{"compound": "SbCrF7", "space_group": "P21/m", "method": "PBE+U", "maximum spin magnetic moment on a single atom [μB]": 3.770}
{"compound": "BN", "space_group": "P63/mmc", "method": "GW (G0W0 from PBE)", "theoretical electronic band gap [eV]": 5.2, "experimental value": "band gap = 5.9 eV (hexagonal)"}
{"compound": "low cristobalite (silicon(IV) oxide)", "method": "non-SCC DFTB (tight binding)", "cell volume per atom [Å³/atom]": 14, "experimental value": "volume = 14.11 Å³/atom (10 K, diffraction)"}
{"compound": "L12 MnPd3", "space_group": "Pm-3m", "method": "DFT (PBE)", "cell volume per atom [Å³/atom]": 15, "experimental value": "MnPd3 (I4/mmm): volume = 14.83 Å³/atom (diffraction)"}
{"compound": "Fe₄PtNi₂", "space_group": "R3̄m", "method": "WC", "net magnetization [μB per atom]": 1.8}
{"compound": "Sn₃PtSe₈", "space_group": "C2/m", "system": "under biaxial strain of -1% in the (001) plane", "method": "rev-vdW-DF2", "cell volume per atom [Å³/atom]": 25}
{"compound": "ordered Zr₀.₇₅Ti₀.₂₅Si", "space_group": "Pm", "method": "DFT (PBE)", "formation energy per atom [eV per atom]": -0.9}
{"compound": "PbCaO2", "space_group": "P-6m2", "method": "DFT (PBEsol)", "theoretical minimum direct energy gap [eV]": 1.745}
{"compound": "CdHg3Te4", "space_group": "P-4m2", "system": "+1.5% shear strain between [100] and [001]", "method": "WC", "theoretical electronic band gap [eV]": 0.0}
{"compound": "InGaO₃", "space_group": "R32", "method": "PET-MAD-S 1.6 (machine-learned potential)", "cell volume per atom [Å³/atom]": 11, "experimental value": "InGaO3 (P63/mmc): volume = 11.42 Å³/atom (diffraction)"}
{"compound": "Hf₃N₂O₃", "space_group": "Cmcm", "system": "+1.5% axial strain in the [001] direction", "method": "r2SCAN meta-GGA", "cell volume per atom [Å³/atom]": 14}
{"compound": "rock-salt indium(II) telluride", "system": "under biaxial strain of -1.2% in the (001) plane", "method": "DFT (PBEsol)", "remark": "without LO-TO splitting", "top zone-centre optical mode [1/cm]": 102}
{"compound": "Cu2ZnSnO4", "space_group": "P-3m1", "method": "rigid-ion Morse (force field)", "cell volume per atom [Å³/atom]": 13}
{"compound": "cubic BaFeO3", "space_group": "Pm-3m", "system": "+1% biaxial strain in the (001) plane", "method": "DFT (PBE)", "net magnetization [μB per atom]": 0.7, "experimental value": "unstrained BaFeO3 (cubic perovskite, Pm-3m): saturation moment per atom = 0.7 μB (powder, in a saturating field, magnetisation)"}
{"compound": "SnSb₂Te₄", "system": "two-dimensional (2D) nanosheet, +2.4% equibiaxial in-plane strain", "method": "DFT (PBE)", "remark": "without LO-TO splitting", "top zone-centre optical mode [1/cm]": 154}
{"compound": "Cs₂Zn₃ZrF₁₂", "space_group": "R3̄m", "system": "under biaxial strain of +2.4% in the (0001) plane", "method": "SevenNet-l3i5 (machine-learned potential)", "elastic strain energy [meV atom⁻¹]": 5.461, "direction-averaged in-plane stress σip (positive for tension) [GPa]": 1.997}
{"compound": "GeCSi₆", "space_group": "Pm", "system": "under biaxial strain of -4.5% in the (001) plane", "method": "DFT (PBE)", "DOS within ~0.2 eV of EF [states/eV per atom]": 0.166, "elastic strain energy [meV atom⁻¹]": 47.66, "direction-averaged in-plane stress σip (positive for tension) [GPa]": -8.889}
{"compound": "SiGe7", "space_group": "Pmm2", "system": "+1.5% shear strain between [100] and [010]", "method": "HSEsol", "theoretical minimum direct energy gap [eV]": 0.622}
{"compound": "tin(IV) oxide", "space_group": "P6₂22", "method": "HSE06@PBE", "theoretical electronic band gap [eV]": 3.5, "experimental value": "SnO2 (rutile, P42/mnm): band gap = 3.7 eV"}
{"compound": "Ca6AgIn", "space_group": "P-6m2", "method": "r2SCAN meta-GGA", "formation energy per atom [eV per atom]": -0.1}
{"compound": "NbFeB", "space_group": "P6̄2m", "method": "MS2", "remark": "doubtful", "maximum spin magnetic moment on a single atom [μB]": 0.610}
{"compound": "W₃Ni", "space_group": "Pm3̄m", "method": "EAM (force field)", "cell volume per atom [Å³/atom]": 16}
{"compound": "In₃Au₅O₄", "space_group": "C2/m", "method": "DFT (PBEsol)", "remark": "doubtful", "formation energy per atom [eV per atom]": -0.2}
{"compound": "Mn₄AuZn₃", "space_group": "P4/mmm", "system": "+0.5% axial strain in the [100] direction", "method": "DFT (PBEsol)", "net magnetization [μB per atom]": 1.7}